- Tl3AsO4 (space group P63): PBE lattice parameter along the a axis 9.116 Å, unit-cell edge length c 5.366 Å [experiment: a = 8.526, c = 5.238 Å (single crystal, 298 K, single-crystal X-ray diffraction)]
- AlIn2As2Sb(010) surface (space group Imm2), 8.7 Å film: PBEsol ionisation energy 4.70 eV
- MoSeTe (space group R3m): r2SCAN+D3(BJ) volume 22.8 Å³ per atom
- NbTi2CN2 (space group Amm2), point defect N_C^0 (next to 2 Nb and 4 Ti), 24-atom cell, from the pure elements: SevenNet-l3i5 (machine-learned potential) defect formation enthalpy ΔHf -1.31 eV